Simulation summary

SiGe7 [No. 215] by r2SCAN => shear modulus (Hill average) 56.68 GPa, Young's modulus (Hill average) 135.9 GPa, energy of mixing from Si and Ge in the Fd-3m structure 7.329 meV/atom, Poisson's ratio (Hill average) 0.199, Vickers hardness (empirical estimate) 8.559 GPa, longitudinal speed of sound in a polycrystal 5.523 km/s
Bi4AsTe3SeBr [No. 8] by PET-OMat-S+D3(BJ) (machine-learned potential) => shear modulus (Hill average) 16.03 GPa, Young's modulus (Hill average) 41.55 GPa, highest zone-centre vibration of the computed cell 164.3 cm⁻¹, energy of mixing from Bi4AsTe4Br and Bi4AsSe4Br in the C2/m structure 4.519 meV/atom
AuIn4 [No. 68] by MACE-MPA-0 (machine-learned potential) => shear modulus (Hill average) 6.91 GPa, Young's modulus (Hill average) 19.66 GPa, Poisson's ratio (Hill average) 0.423, longitudinal speed of sound in a polycrystal 2.464 km/s, transverse speed of sound in a polycrystal 0.902 km/s, elastic Debye temperature 103.4 K
FeCoNi2 [No. 47] by MACE-MPA-0 (machine-learned potential) => shear modulus (Hill average) 101.3 GPa, Young's modulus (Hill average) 260.4 GPa, Poisson's ratio (Hill average) 0.286, longitudinal speed of sound in a polycrystal 6.265 km/s, transverse speed of sound in a polycrystal 3.432 km/s, elastic Debye temperature 509.0 K
Hg2MnReO6 [Fm-3m] by SevenNet-0 (machine-learned potential) (remark: not the ground state) => shear modulus (Hill average) 7.62 GPa, Young's modulus (Hill average) 22.35 GPa, highest zone-centre vibration of the computed cell 780.1 cm⁻¹, Poisson's ratio (Hill average) 0.466
ScInAl2N4 [No. 6] by MACE-MPA-0+D3(BJ) (machine-learned potential) => shear modulus (Hill average) 68.15 GPa, Young's modulus (Hill average) 178.3 GPa, highest zone-centre vibration of the computed cell 693.5 cm⁻¹, energy of mixing from InAlN2 and ScAlN2 in the Pmn21 structure 15.17 meV/atom
Ca3GeS [Imma] by PBEsol => shear modulus (Hill average) 17.40 GPa, Young's modulus (Hill average) 45.76 GPa, Poisson's ratio (Hill average) 0.315, longitudinal speed of sound in a polycrystal 4.871 km/s, transverse speed of sound in a polycrystal 2.533 km/s, elastic Debye temperature 279.5 K
yttrium tantalate [No. 4] by MACE-MPA-0 (machine-learned potential) => shear modulus (Hill average) 76.67 GPa, Young's modulus (Hill average) 197.9 GPa, highest zone-centre vibration of the computed cell 761.5 cm⁻¹ [experiment: YTaO4 (P2/c): Young's modulus 182 GPa (film, nanoindentation)]
PdNi3 [No. 59] by MEAM (force field) => shear modulus (Hill average) 75.73 GPa, Young's modulus (Hill average) 200.1 GPa, Poisson's ratio (Hill average) 0.321, longitudinal speed of sound in a polycrystal 5.442 km/s, transverse speed of sound in a polycrystal 2.793 km/s, elastic Debye temperature 405.9 K
NiCuAl3 [No. 164] by SevenNet-l3i5 (machine-learned potential) => shear modulus (Hill average) 45.75 GPa, Young's modulus (Hill average) 122.9 GPa, elastic constant C11 188.9 GPa, elastic constant C12 108.2 GPa, elastic constant C13 85.17 GPa, elastic constant C33 243.1 GPa
CsLiBrCl [P4/nmm] by PBE => shear modulus (Hill average) 6.24 GPa, Young's modulus (Hill average) 16.53 GPa, elastic constant C11 23.05 GPa, elastic constant C12 19.99 GPa, elastic constant C13 6.01 GPa, elastic constant C33 31.28 GPa
strontium titanate [No. 127] by rigid-ion Morse (force field) => shear modulus (Hill average) 96.32 GPa, Young's modulus (Hill average) 242.8 GPa, elastic constant C11 255.1 GPa, elastic constant C12 125.9 GPa, elastic constant C44 125.9 GPa, Poisson's ratio (Hill average) 0.261 [experiment: SrTiO3 (Pm-3m): shear modulus 115 GPa, Young's modulus 267 GPa, Poisson's ratio 0.236]
Al6N4AsP [Cm] by PBE => shear modulus (Hill average) 75.94 GPa, Young's modulus (Hill average) 191.5 GPa, highest zone-centre vibration of the computed cell 632.5 cm⁻¹, energy of mixing from Al3N2P and Al3N2As in the Imm2 structure 2.658 meV/atom, Poisson's ratio (Hill average) 0.261, Vickers hardness (empirical estimate) 11.47 GPa
SnSiC2 [No. 156] by MACE-MPA-0+D3(BJ) (machine-learned potential) => shear modulus (Hill average) 86.67 GPa, Young's modulus (Hill average) 223.2 GPa, elastic constant C11 286.9 GPa, elastic constant C12 112.7 GPa, elastic constant C13 101.9 GPa, elastic constant C33 381.1 GPa
Na2LiSb [No. 186] by MACE-MPA-0+D3(BJ) (machine-learned potential) => shear modulus (Hill average) 13.14 GPa, Young's modulus (Hill average) 27.19 GPa, highest zone-centre vibration of the computed cell 340.7 cm⁻¹, energy of mixing from Na3Sb and Li3Sb in the P63/mmc structure 61.77 meV/atom, Poisson's ratio (Hill average) 0.035
RbKSe3 [No. 8] by PET-OMat-S+D3(BJ) (machine-learned potential) => shear modulus (Hill average) 9.78 GPa, Young's modulus (Hill average) 24.80 GPa, Poisson's ratio (Hill average) 0.268, longitudinal speed of sound in a polycrystal 2.834 km/s, transverse speed of sound in a polycrystal 1.596 km/s, elastic Debye temperature 167.8 K